At the DFT-r2SCAN level, wurtzite InSb (P63mc) (-2% biaxial strain in the (0001) plane) shows a lattice constant a of 4.532 Å, a lattice constant c of 7.683 Å, a density of 5.749 g/cm³, a mean distance to the nearest neighbour of 2.803 Å, a shortest distance from Sb to its first shell of neighbours of 2.803 Å and a longest distance from Sb to its first shell of neighbours of 2.836 Å. Measurements on InSb (P63mc) find a = 4.571, c = 7.522 Å (nanostructure, X-ray diffraction). Measurements on unstrained InSb (F-43m) find a density of 5.789 g/cm³ (single crystal, 293 K). At the CHGNet 0.3.0 (machine-learned potential) level, AuCu3Sn4 (C2/m) (+0.8% biaxial strain in the (001) plane) shows a volume of 20.5 Å³ per atom. At the DFT-PBEsol level, CuAu-type Ga0.5In0.5As (at a pressure of 1.5 GPa) shows a volume of 24.8 Å³ per atom. According to DFT (LDA), triclinic GeMg4O12Si2Sn (#1) has a calculated smallest direct gap of 2.887 eV.